Calculated properties

a RhPt6Ge(131) slab [Cmcm] was studied in r2SCAN, where its surface formation energy equals 1.75 J/m^2.
Ag2PbAl2Sn3S8 [P21] was studied in r2SCAN+rVV10, where its total magnetic moment per atom equals 0.00 μB per atom.
Cs5AgI4 [P4/m] was studied in r2SCAN+rVV10, where its V/N equals 46.1 Å^3/atom.
Within r2SCAN, MnHf2Te2 [I4/mmm] is found to have a total magnetic moment per atom of 0.00 μB per atom.
Within r2SCAN, Ba3In2O6 [I4/mmm] is found to have a G of 42 GPa and a Young's modulus (Y) of 110 GPa.
a HfW7(001) slab [C2/m] was studied in r2SCAN, where its surface formation energy equals 3.43 J/m^2.
Within r2SCAN, CaTiTeO6 [Pna21] is found to have a G of 90 GPa and a Young's modulus (Y) of 223 GPa.
AgCuWTe4 [I222] was studied in r2SCAN+rVV10, where its V/N equals 29.5 Å^3/atom.
Within r2SCAN, a neutral In vacancy in Tm4RhIn [F-43m] (remark: 4f moments left out) is found to have a net moment change per monovacancy (ΔM_vac) of 0.00 μB.
Rb3BO3 [P21/c] was studied in HSE06, where its computed smallest direct gap equals 4.19 eV and its computed band gap in the presence of spin-orbit coupling equals 4.19 eV.
NiIrGe2 [P21/c] was studied in r2SCAN, where its enthalpy of formation equals -0.36 eV per atom.
Within HSE06, Cd2ZnTe2Se [Cmc21] is found to have a computed energy gap of 1.75 eV.
Within HSE06, HgCd3O2F4 [Ibca] is found to have a computed energy gap of 3.00 eV.
Rb2CaHgF6 [P-3m1] was studied in r2SCAN, where its V/N equals 18.8 Å^3/atom.
Cs3InI4 [Im-3m] was studied in r2SCAN+rVV10, without spin-orbit coupling, averaged at 300 K, over all directions, where its average hole effective mass equals 1.16 m₀.
Li23Zr12N23 [R3] was studied in r2SCAN, where its enthalpy of formation equals -1.28 eV per atom.
Ti4NiCd4 [I4/mmm] was studied in r2SCAN, where its density ρ equals 7.28 g/cc, its energy relative to competing phases equals 31 meV atom⁻¹, its cohesive energy equals 3.18 eV per atom and its DOS(E_F) equals 0.75 per eV per atom.
Pd9Zn3B [P21/c] was studied in r2SCAN, where its V/N equals 14.2 Å^3/atom.
ZrNiAs [P-6m2] was studied in OFR2, where its V/N equals 15.8 Å^3/atom.
Within r2SCAN, a ScPt9In4(10-11) slab [P63/mmc] is found to have a surface formation energy of 1.51 J/m^2.
Ba24Zr3TcO31Cl [P4mm] was studied in r2SCAN, where its bulk modulus B equals 76 GPa.
Within r2SCAN, Ni8Cu3Ga4Sn2Ge2 [R-3m] is found to have a V/N of 13.4 Å^3/atom.
The (010) surface of ScGe [Cmcm] was studied in r2SCAN, where its surface formation energy equals 1.08 J/m^2.
Ti17O32 [I-4m2] was studied in r2SCAN (remark: the magnetic order is undecided), where its total magnetic moment per atom equals 0.00 μB per atom.
Bi4Nb10TcTeO36 [P1] was studied in r2SCAN (remark: the magnetic order is undecided), where its maximum atomic magnetic moment μ_max equals 1.55 μB, its μ_0M equals 0.05 T and its energy of the lowest non-ferromagnetic order relative to the ferromagnetic state equals -1 meV per magnetic atom.
Within HSE06, GaWTe3 [P3] is found to have a computed energy gap of 1.30 eV.
Within r2SCAN+rVV10, NiPS3 [C2/m] is found to have an energy barrier for interlayer sliding of 1.39 meV/Å².
NaHf2Be3 [R-3m] was studied in r2SCAN, where its V/N equals 18.1 Å^3/atom.
The (102) surface of MgIn2SnAs4 [I-42m] was studied in r2SCAN+rVV10, where its surface formation energy equals 0.74 J/m^2.
Within r2SCAN, Sc6ReN8 [Fm-3m] is found to have an enthalpy of formation of -1.67 eV per atom.
Gd4Lu2Al9SiO23N [C2] (site: Gd1) was studied in an estimate of Ce³⁺'s light (PBEsol ΔSCF and a learned potential's force constants, scaled to measurement), where its estimated Ce³⁺ 5d–4f photoluminescence (PL) energy equals 2.02 eV.
Experimentally, BiO2 (C2/c) has an optical gap of 2.0 eV (monoclinic, powder, UV-Vis diffuse reflectance). BiO2 [C2/c] was studied in r2SCAN+D4, where its computed energy gap equals 1.66 eV.